DFT results

When orthorhombic aluminum orthoniobate in Pbcn, No. 60 (under biaxial strain of +1.2% in the (001) plane) is calculated with DFT (r2SCAN), the mean electron mass is 1.09 m_e.
When trigonal zinc silicon nitride in P3m1, No. 156 (under +1.5% shear between [11-20] and [1-100]) is calculated with DFT (PBEsol), the calculated smallest direct gap is 0.736 eV.
When monoclinic Nb2TaP3 in Cm, No. 8 (Cm chemical order, 42% hetero-pairs) is calculated with DFT (PBE) (remark: doubtful: it includes the strain energy of another functional's geometry), the energy relative to the Cm order with 25% unlike pairs is -0.370 meV/atom.
We ran DFT (r2SCAN) on orthorhombic ordered Ga1.5Al1.5N2As in Pmm2, No. 25 (-1% [010] uniaxial strain) and found that its longest distance from As to its first shell of neighbours is 2.365 Å and its mean transverse strain is 0.337 %.
We ran DFT (PBEsol) on monoclinic ordered InP0.75As0.25 in Cm, No. 8 (remark: without LO-TO splitting) and found that its top optical phonon is 325 cm-1.
When cubic SrHfO3 in Pm-3m is calculated with AM05, the mean electron mass is 0.47 m_e.
We ran DFT (PBEsol) on orthorhombic Ti3NbSi2Ge2 in Pmmm, No. 47 (-2% [001] uniaxial strain) and found that its volume is 15.2 Å³/atom.
We ran optB88-vdW on orthorhombic NbRu2TiO8 in Cmmm, No. 65 and found that its net moment is 0.15 μB/atom.
We ran DFT (PBEsol) on orthorhombic Ti2WNbO8 in Immm, No. 71 and found that its volume is 10.9 Å³/atom.
When orthorhombic AlCuSSe in Pmm2, No. 25 is calculated with DFT (PBEsol), the lowest optical phonon at the zone centre (negative if imaginary) is 80.09 cm⁻¹.
When rhombohedral magnesium metagermanate in R32, No. 155 (at 4 gigapascals) is calculated with DFT (PBE), the static permittivity is 11.5. Measurements on MgGeO3 (Pbca) at ambient pressure find a static permittivity of 6.8 (polycrystal, microwave dielectric measurement).
We ran PBE+D3(BJ) on hexagonal ordered W0.5Mo0.5STe in P-6m2, No. 187 and found that its lattice constant a is 3.307 Å, its lattice constant c is 12.98 Å, its density is 8.091 g/cm³ and its mean distance to the nearest neighbour is 2.567 Å.
We ran DFT (r2SCAN) on orthorhombic Zr2LaNaO6 in Imm2, No. 44 and found that its volume is 13.5 Å³/atom.
We ran PBE+D3(BJ) on P-aurous bromide (-1.5% [100] uniaxial strain) (remark: doubtful) and found that its hole mass (harmonic mean over directions) is 0.707 m_e.
When tetragonal SnSrLi2S4 in I-42m, No. 121 (-1.2% [100] uniaxial strain) is calculated with DFT (PBEsol) (remark: doubtful), the mean electron mass is 0.65 m_e.
We ran DFT (PBEsol) on platinum and found that its density of states within about 0.2 eV of the Fermi level is 1.768 states/eV per atom, its mean Fermi velocity is 4.333 10⁵ m/s, its shear modulus (Hill average) is 68.30 GPa, its Young's modulus (Hill average) is 190.1 GPa, its elastic constant C11 is 363.8 GPa and its elastic constant C12 is 257.1 GPa. When it is measured, the shear modulus is 62 GPa, the Young's modulus is 168 GPa (293 K), the C11 is 347 GPa (fcc) and the C12 is 250.7 GPa (cubic, single crystal).
We ran hybrid DFT (HSE06) on O2-LiCoO2 in P63mc and found that its calculated band gap is 4.21 eV.
When half-Heusler LuPtSb in F-43m is calculated with optB88-vdW, the calculated band gap is 0.00 eV.
We ran DFT (PBEsol) on trigonal TaSiC2 in P3m1, No. 156 (under biaxial strain of +1% in the (0001) plane) and found that its density of states within about 0.4 eV of the Fermi level is 0.296 states/eV per atom, its energy relative to the unstrained cell is 2.473 meV/atom and its mean in-plane stress, positive in tension is 3.706 GPa.
When trigonal VTiBa2S6 in P-3m1, No. 164 is calculated with DFT (LDA) (remark: doubtful: it includes the strain energy of another functional's geometry), the energy of formation is -1.71 eV/atom.
When KLaSn2O6 in P4/mmm is calculated with rVV10+U, the mean electron mass is 0.19 m_e.
When HgPbSe2 in P3m1 is calculated with PET-OMat-S (machine-learned potential) (remark: without LO-TO splitting), the top optical phonon is 153 cm-1.
We ran DFT (PBEsol) on monoclinic Ni3Fe5 in C2, No. 5 (-4.5% strain along [010], no Poisson relaxation) (remark: doubtful) and found that its energy relative to the unstrained cell is 23.02 meV/atom.
We ran DFT (PBEsol) on tetragonal BiLi4Ag2Sb in P4/nmm, No. 129 and found that its density of states within about 0.4 eV of the Fermi level is 0.177 states/eV per atom.